First-principles data

When MgSnPAs [I212121] is calculated with PET-MAD-S 1.6 (machine-learned potential) (remark: without LO-TO splitting), the maximum zone-center phonon frequency (no LO-TO splitting) is 333 cm⁻¹.

We ran LDA on WSeTe [P-3m1] and found that its calculated Eg is 0.0 eV.

When ScZrRuFe [F-43m] is calculated with PBEsol, the single-crystal elastic constant C44 is 58.02 GPa, the VRH Poisson's ratio is 0.308, the isotropic aggregate VP is 5.826 km s⁻¹, the vt (polycrystal) is 3.066 km s⁻¹ and the θD from elastic constants is 408.2 K.

When MgScAg2 [Fm-3m] (using the MgScCu2 cell parameters) is calculated with HSEsol, the calculated Eg is 0.0 eV.

We ran PBEsol on CoCu8 [I4/mmm] and found that its lowest zone-center optical phonon frequency (negative if imaginary) is 153.6 cm⁻¹.

When Ag4TiS4 [I-42m] is calculated with r2SCAN, the electron effective mass m* is 1.22 m₀.

When LiAgMoO4 [I-4] is calculated with LDA (remark: doubtful), the directionally averaged hole effective mass (harmonic mean) is 2.977 m₀.

We ran HSE12s on FeRhCoSi [F-43m] and found that its electronic density of states near the Fermi level (within about 0.2 eV) is 0.120 states/eV per atom, its spin polarisation of the electronic states near the Fermi level is 100 % and its maximum local spin moment is 3.694 Bohr magnetons.

When Cd6S2Te3Se [Cm] is calculated with PET-MAD-S 1.6 (machine-learned potential), the lowest zone-center optical phonon frequency (negative if imaginary) is 25.33 cm⁻¹.

We ran PET-OMat-S (machine-learned potential) on ordered YTaGe0.5Si0.5 [P4mm] (remark: without LO-TO splitting) and found that its maximum zone-center phonon frequency (no LO-TO splitting) is 295 cm⁻¹.

When Zr2VMoGa2 [P-4m2] is calculated with HSE06, the average volume per atom is 17 Å³ per atom.

When ordered In0.5Ga0.5Bi [P-4m2] is calculated with HSE06, the electronic density of states near the Fermi level (within about 0.2 eV) is 0.039 states/eV per atom.

We ran PBEsol on Ra2MgCaSe4 [P2/m] and found that its bulk modulus B is 45 GPa.

We ran LAK on MoPd2 [Immm] (using the TiPd2 cell parameters) and found that its electronic density of states near the Fermi level (within about 0.2 eV) is 0.691 states/eV per atom and its ⟨vF⟩ is 3.806 10⁵ m/s.

We ran MS1 on Li2CdSiS3Te [Cm] and found that its average volume per atom is 23 Å³ per atom.

We ran PBEsol on ScInSSe [R3m] (remark: without LO-TO splitting) and found that its maximum zone-center phonon frequency (no LO-TO splitting) is 293 cm⁻¹.

When BeSiN2 [I-42d] is calculated with HSE06+BSE, the binding energy of the first direct exciton is 0.389 eV and the n at 589 nm including e–h interaction is 2.091.

When Zr2CrFe3 [R-3m] is calculated with SOGGA (remark: not the ground state), the calculated Eg is 0.0 eV.

When ScAuSn (F-43m) at ambient pressure is measured, the thermal conductivity is 11 W/(m K) (polycrystal, 295 K, less the electrons' part, flash diffusivity with Dulong-Petit heat capacity). When half-Heusler ScAuSn [F-43m] (at 3 GPa) is calculated with PET-OMAD-S (machine-learned potential), the mean κ_lat (T = 300 K) is 11.17 W m-1 K-1 and the directionally averaged lattice thermal conductivity at 300 K without isotope scattering is 11.27 W m-1 K-1.

We ran PBEsol+DMFT on ordered VI0.75Br1.25 [Cm] (remark: not the ground state) and found that its calculated Eg is 2.3 eV.

As measured, unstrained Fe3O4 (Fd-3m) has an ordered moment of 3.7 μB (powder, for Fe, 298 K, B (octahedral) site, room temperature uncertain). When inverse spinel Fe3O4 (under uniaxial strain of +1.5% in the [001] direction) is calculated with HSE06, the electronic density of states near the Fermi level (within about 0.4 eV) is 0.186 states/eV per atom, the spin polarisation of the electronic states near the Fermi level is -100 %, the maximum local spin moment is 4.008 Bohr magnetons, the energy relative to the unstrained structure is 0.653 meV/atom and the uniaxial normal stress (compression negative) is 2.116 GPa.

When La2ZnIn3 [Cm] is calculated with SevenNet-0 (machine-learned potential), the lowest zone-center optical phonon frequency (negative if imaginary) is 39.11 cm⁻¹.

We ran HSE06 on BaSrAgGe [R3m] and found that its average volume per atom is 40 Å³ per atom.

We ran r2SCAN on Ga2AlInAs3Sb [Cm] (+2% biaxial strain in the (100) plane) (remark: without LO-TO splitting) and found that its maximum zone-center phonon frequency (no LO-TO splitting) is 336 cm⁻¹.

We ran HSE06 on ZnRhF6 [R-3] (ε_biax = +0.8% in the (0001) plane) and found that its magnetic moment per atom is 0.1 Bohr magnetons per atom.

We ran LDA on VAl2 [P6/mmm] and found that its calculated Eg is 0.0 eV.

We ran HISS on PbNbP2O8 [C2/m] (remark: doubtful: a missing or small moment may come from starting with too little spin, or none) and found that its electronic density of states near the Fermi level (within about 0.4 eV) is 0.182 states/eV per atom.

When PdCuAsO [P4/nmm] is calculated with PBEsol (remark: without LO-TO splitting), the maximum zone-center phonon frequency (no LO-TO splitting) is 516 cm⁻¹.

We ran HSE06 on V3Cu2 [I4/mmm] and found that its average volume per atom is 13 Å³ per atom.

When BaTa2O6 [P-31m] is calculated with HSE12s, the average volume per atom is 16 Å³ per atom.

We ran SG4 on Li2ZnBr4 [P-42m] and found that its εs is 5.

When ordered In0.75Al0.25P0.75As0.25 [Cm] is calculated with MACE-MPA-0 (machine-learned potential), the average volume per atom is 26 Å³ per atom.